Zr3NiSi2 (Pnma) by r2SCAN meta-GGA => unscreened plasma energy of free electrons 2.29 eV, least unscreened plasma energy over polarisations 1.79 eV, lowest plasmon 17.06 eV, sunlight absorbed by an opaque piece 46 %, daylight through a 10 nm film 27 %, width of hyperbolic range 0.00 eV
ScMoRh6 (P4/mmm, no. 123) by r2SCAN meta-GGA => unscreened plasma energy of free electrons 5.42 eV, least unscreened plasma energy over polarisations 4.97 eV, lowest plasmon 9.70 eV, plasmonic quality −ε1/ε2 at 633 nm 0.39, sunlight absorbed by an opaque piece 30 %, daylight through a 10 nm film 10 %
PtSi (I4/mcm, no. 140) by r2SCAN meta-GGA => unscreened plasma energy of free electrons 3.18 eV, least unscreened plasma energy over polarisations 2.67 eV, lowest plasmon 1.50 eV, width of clear window above plasmon 0.00 eV, sunlight absorbed by an opaque piece 61 %, daylight through a 10 nm film 49 %; vs experiment: PtSi (Pnma): plasma energy 3.69 eV (film, IR ellipsometry)
TiMnP (P-62m) by r2SCAN meta-GGA => unscreened plasma energy of free electrons 2.27 eV, lowest plasmon 20.99 eV, sunlight absorbed by an opaque piece 44 %, daylight through a 10 nm film 22 %, mean interband ε2 from 800 to 2500 nm 38
Er2Ti3Si4 (P41212) by r2SCAN meta-GGA => unscreened plasma energy of free electrons 1.73 eV, least unscreened plasma energy over polarisations 1.33 eV, lowest plasmon 17.05 eV, sunlight absorbed by an opaque piece 50 %, daylight through a 10 nm film 27 %, width of hyperbolic range 0.00 eV
Y9In3C2 (P-3m1) by r2SCAN meta-GGA => unscreened plasma energy of free electrons 1.95 eV, least unscreened plasma energy over polarisations 1.51 eV, lowest plasmon 13.15 eV, sunlight absorbed by an opaque piece 53 %, daylight through a 10 nm film 31 %, width of hyperbolic range 0.00 eV
CaRhPd2In4 (R-3m, no. 166) by r2SCAN meta-GGA => unscreened plasma energy of free electrons 4.83 eV, least unscreened plasma energy over polarisations 3.17 eV, lowest plasmon 11.90 eV, plasmonic quality −ε1/ε2 at 633 nm 0.48, sunlight absorbed by an opaque piece 40 %, daylight through a 10 nm film 38 %
SrMgIn (C2/m) by r2SCAN meta-GGA => unscreened plasma energy of free electrons 3.39 eV, least unscreened plasma energy over polarisations 2.67 eV, lowest plasmon 10.51 eV, plasmonic quality −ε1/ε2 at 633 nm 0.44, sunlight absorbed by an opaque piece 40 %, daylight through a 10 nm film 29 %
Rh6Zn5In (Immm, no. 71) by r2SCAN meta-GGA => unscreened plasma energy of free electrons 6.24 eV, least unscreened plasma energy over polarisations 6.05 eV, lowest plasmon 18.72 eV, sunlight absorbed by an opaque piece 38 %, daylight through a 10 nm film 28 %, width of hyperbolic range 0.00 eV
Mg3RhPt2 (P4/mmm, no. 123) by r2SCAN meta-GGA => unscreened plasma energy of free electrons 5.22 eV, least unscreened plasma energy over polarisations 5.04 eV, lowest plasmon 15.57 eV, plasmonic quality −ε1/ε2 at 633 nm 1.0, sunlight absorbed by an opaque piece 29 %, daylight through a 10 nm film 31 %
YPtAl3 (I4mm, no. 107) by r2SCAN meta-GGA => unscreened plasma energy of free electrons 5.11 eV, lowest plasmon 15.24 eV, plasmonic quality −ε1/ε2 at 633 nm 0.14, sunlight absorbed by an opaque piece 39 %, daylight through a 10 nm film 24 %, width of hyperbolic range 0.00 eV
CaYPdAu (F-43m, no. 216) by r2SCAN meta-GGA => unscreened plasma energy of free electrons 6.11 eV, lowest plasmon 7.31 eV, plasmonic quality −ε1/ε2 at 633 nm 0.70, sunlight absorbed by an opaque piece 36 %, daylight through a 10 nm film 50 %, mean interband ε2 from 800 to 2500 nm 7.2
DyCd2 (P6/mmm) by r2SCAN meta-GGA => unscreened plasma energy of free electrons 5.40 eV, least unscreened plasma energy over polarisations 4.72 eV, lowest plasmon 7.44 eV, plasmonic quality −ε1/ε2 at 633 nm 0.63, sunlight absorbed by an opaque piece 42 %, daylight through a 10 nm film 44 %
HfMoAg (P4/nmm, no. 129) by r2SCAN meta-GGA => unscreened plasma energy of free electrons 4.40 eV, least unscreened plasma energy over polarisations 3.90 eV, lowest plasmon 12.05 eV, sunlight absorbed by an opaque piece 44 %, daylight through a 10 nm film 14 %, width of hyperbolic range 0.00 eV
LaPtAl6 (P4/mmm, no. 123) by r2SCAN meta-GGA => unscreened plasma energy of free electrons 4.23 eV, least unscreened plasma energy over polarisations 3.71 eV, lowest plasmon 14.80 eV, sunlight absorbed by an opaque piece 41 %, daylight through a 10 nm film 20 %, width of hyperbolic range 0.00 eV
La2RuCu3 (Cm, no. 8) by r2SCAN meta-GGA => unscreened plasma energy of free electrons 2.57 eV, least unscreened plasma energy over polarisations 2.08 eV, lowest plasmon 12.06 eV, plasmonic quality −ε1/ε2 at 633 nm 0.13, sunlight absorbed by an opaque piece 39 %, daylight through a 10 nm film 20 %
Sc4HfZn5 (P4/mmm) by r2SCAN meta-GGA => unscreened plasma energy of free electrons 3.59 eV, least unscreened plasma energy over polarisations 2.61 eV, lowest plasmon 13.76 eV, sunlight absorbed by an opaque piece 48 %, daylight through a 10 nm film 25 %, width of hyperbolic range 0.00 eV
CaCo (R-3m, no. 166) by r2SCAN+rVV10 => unscreened plasma energy of free electrons 2.85 eV, least unscreened plasma energy over polarisations 0.48 eV, lowest plasmon 10.31 eV, sunlight absorbed by an opaque piece 45 %, daylight through a 10 nm film 35 %, width of hyperbolic range 0.23 eV
Ca3Ag2Zn (Cmmm, no. 65) by r2SCAN meta-GGA => unscreened plasma energy of free electrons 5.97 eV, least unscreened plasma energy over polarisations 5.69 eV, lowest plasmon 7.07 eV, plasmonic quality −ε1/ε2 at 633 nm 0.71, sunlight absorbed by an opaque piece 29 %, daylight through a 10 nm film 51 %
ScIrSn (P-62m, no. 189) by r2SCAN meta-GGA => unscreened plasma energy of free electrons 3.29 eV, least unscreened plasma energy over polarisations 2.95 eV, lowest plasmon 1.37 eV, width of clear window above plasmon 0.00 eV, sunlight absorbed by an opaque piece 52 %, daylight through a 10 nm film 23 %
Hf3TaSb (C2/m) by r2SCAN meta-GGA => unscreened plasma energy of free electrons 2.66 eV, least unscreened plasma energy over polarisations 1.70 eV, lowest plasmon 18.72 eV, sunlight absorbed by an opaque piece 45 %, daylight through a 10 nm film 19 %, width of hyperbolic range 0.00 eV
YMgRhAu (F-43m, no. 216) by r2SCAN meta-GGA => unscreened plasma energy of free electrons 6.47 eV, lowest plasmon 12.34 eV, plasmonic quality −ε1/ε2 at 633 nm 0.76, sunlight absorbed by an opaque piece 30 %, daylight through a 10 nm film 43 %, mean interband ε2 from 800 to 2500 nm 18
VCuZn (Cmme) by r2SCAN meta-GGA => unscreened plasma energy of free electrons 5.90 eV, least unscreened plasma energy over polarisations 4.34 eV, lowest plasmon 13.09 eV, plasmonic quality −ε1/ε2 at 633 nm 0.09, sunlight absorbed by an opaque piece 33 %, daylight through a 10 nm film 18 %
Sc3Co2Si4 (C2/m, no. 12) by r2SCAN meta-GGA => unscreened plasma energy of free electrons 2.77 eV, least unscreened plasma energy over polarisations 1.94 eV, lowest plasmon 17.54 eV, sunlight absorbed by an opaque piece 48 %, daylight through a 10 nm film 26 %, width of hyperbolic range 0.00 eV
Ca2Au2Ga (Immm, no. 71) by r2SCAN meta-GGA => unscreened plasma energy of free electrons 4.86 eV, least unscreened plasma energy over polarisations 3.32 eV, lowest plasmon 11.20 eV, plasmonic quality −ε1/ε2 at 633 nm 1.9, sunlight absorbed by an opaque piece 28 %, daylight through a 10 nm film 44 %
FeRh2Zn (P4/mmm, no. 123) by r2SCAN meta-GGA => unscreened plasma energy of free electrons 5.14 eV, least unscreened plasma energy over polarisations 4.29 eV, sunlight absorbed by an opaque piece 41 %, daylight through a 10 nm film 14 %, width of hyperbolic range 0.00 eV, mean interband ε2 from 800 to 2500 nm 20
Sc2ZrAl (I-4m2) by r2SCAN meta-GGA => unscreened plasma energy of free electrons 1.99 eV, lowest plasmon 14.14 eV, plasmonic quality −ε1/ε2 at 633 nm 0.12, sunlight absorbed by an opaque piece 42 %, daylight through a 10 nm film 21 %, mean interband ε2 from 800 to 2500 nm 37
SrMgAu2Zn2 (P-3m1, no. 164) by r2SCAN meta-GGA => unscreened plasma energy of free electrons 6.05 eV, least unscreened plasma energy over polarisations 3.91 eV, lowest plasmon 8.24 eV, plasmonic quality −ε1/ε2 at 633 nm 0.67, sunlight absorbed by an opaque piece 33 %, daylight through a 10 nm film 38 %
Ca5Si7 (P-62m) by r2SCAN meta-GGA => unscreened plasma energy of free electrons 2.54 eV, least unscreened plasma energy over polarisations 1.21 eV, lowest plasmon 13.76 eV, sunlight absorbed by an opaque piece 57 %, daylight through a 10 nm film 35 %, width of hyperbolic range 0.00 eV
SrPd2Cu3 (P6/mmm) by r2SCAN meta-GGA => unscreened plasma energy of free electrons 5.13 eV, plasmonic quality −ε1/ε2 at 633 nm 0.43, sunlight absorbed by an opaque piece 40 %, daylight through a 10 nm film 36 %, width of hyperbolic range 0.00 eV, mean interband ε2 from 800 to 2500 nm 25
NbRh (Pmma, no. 51) by r2SCAN meta-GGA => unscreened plasma energy of free electrons 5.48 eV, least unscreened plasma energy over polarisations 4.41 eV, lowest plasmon 10.11 eV, plasmonic quality −ε1/ε2 at 633 nm 0.11, sunlight absorbed by an opaque piece 33 %, daylight through a 10 nm film 15 %
MgAg2Ga3 (Cmmm, no. 65) by r2SCAN meta-GGA => unscreened plasma energy of free electrons 8.07 eV, least unscreened plasma energy over polarisations 7.68 eV, lowest plasmon 11.88 eV, plasmonic quality −ε1/ε2 at 633 nm 2.1, sunlight absorbed by an opaque piece 15 %, daylight through a 10 nm film 20 %